Calculations on GaAl6P7 (space group Cm) (-1% biaxial strain in the (010) plane) with DFT-PBEsol yield a calculated bandgap of 1.3 eV.
With DFT-PBE, we obtain for RuCoNi (space group P21/m, No. 11) (+1.5% biaxial strain in the (100) plane, other dimensions held) an electronic density of states near the Fermi level (within about 0.2 eV) of 1.453 states/eV per atom, a spin polarisation of the electronic states near the Fermi level of -16.79 % and a maximum atom-resolved spin moment of 1.210 Bohr magnetons.
With PET-OMAD-S (machine-learned potential), we obtain for MoAlN2 (space group P4/mmm, No. 123) an incompressibility of 313 GPa.
With r²SCANh, we obtain for BiIn2GaO6 (space group R3, No. 146) a calculated bandgap of 2.9 eV.
Calculations on Ti2PtPdSi4 (space group Pm) with DFT-r2SCAN yield a cell volume per atom of 15 Å3/atom.
With CHGNet 0.3.0 (machine-learned potential), we obtain for Mg3Tm (space group Pm-3m, No. 221) a polycrystalline longitudinal sound velocity of 3.688 km/s, a transverse wave speed cT in a polycrystalline solid of 1.745 km/s and a Debye temperature derived from elastic moduli of 200.3 K.
Calculations on CdMn2SiO5 (space group P4/nmm, No. 129) with PBE+U yield a net spin moment of 0.0 μB per atom.
With DFT-PBEsol, we obtain for InGaAs2 (space group P3m1, No. 156) (on the lattice of InGaP2) (remark: without LO-TO splitting) a highest Γ-point phonon frequency of 293 cm⁻¹.
Calculations on hcp Ru (space group P63/mmc) (+0.75% biaxial strain in the (0001) plane) with DFT-r2SCAN yield a cell volume per atom of 14 Å3/atom. Experimentally, unstrained Ru (P63/mmc) has a volume of 13.55 Å³/atom (diffraction).
Calculations on HfZrSi2O8 (space group C222, No. 21) (+1% uniaxial strain along [100]) with PET-OMAD-S (machine-learned potential) (remark: without LO-TO splitting) yield a highest Γ-point phonon frequency of 883 cm⁻¹. When unstrained HfZrSi2O8 (alloy, I41/amd) is measured, the highest zone-centre phonon is 1014 cm⁻¹ (Raman spectroscopy).
With DFT-PBE, we obtain for La2Au3Sb (space group Pmm2, No. 25) (+1% biaxial strain in the (001) plane) a unit-cell parameter a of 4.029 Å, a lattice constant b of 4.680 Å, a lattice parameter c of 8.363 Å, a mass density of 10.43 g/cc, an average nearest-neighbor distance of 2.943 Å and a minimum first-shell distance around Sb of 2.751 Å.
With WC, we obtain for YAlN2 (space group R-3m, No. 166) a hole conductivity effective mass (directional harmonic mean) of 0.451 mₑ.